Compound; Symmetry; Case; Functional; Result; measured
L10 FePd; P4/mmm; (110) surface, 3.8 Å film; PBEsol; calculated energy gap 0.00 eV; -
HfNiGeSi; P21/m; (010) surface, 7.3 Å film; LDA; density of electronic states g(E) within roughly 0.2 eV on either side of the Fermi level 0.711 states/eV per atom; -
Co2NiAl; #139; -; PBEsol; mean atomic volume 10.9 Å³/atom; -
Ta2O3Se; #156; -; optB86b-vdW; density of electronic states g(E) within roughly 0.4 eV on either side of the Fermi level 0.695 states/eV per atom; -
ordered BaZr0.5Ti0.5O3; #38; -; PBE; calculated energy gap 2.76 eV; BaZr0.5Ti0.5O3 (alloy, Pm-3m): band gap = 3.3 eV (diffuse reflectance)
W2B; I4/mcm; -; PW91; density of electronic states g(E) within roughly 0.2 eV on either side of the Fermi level 0.574 states/eV per atom; -
LuGaO3; #12; (001)-oriented surface, 11.9 Å thick film; r²SCAN; surface formation energy 1.76 J m-2; -
Co2Cu; #10; -; PBE; "density of electronic states g(E) within roughly 0.4 eV on either side of the Fermi level 1.112 states/eV per atom; spin polarization around the Fermi energy -68.62 %; maximum spin magnetic moment on a single atom 1.645 μB"; -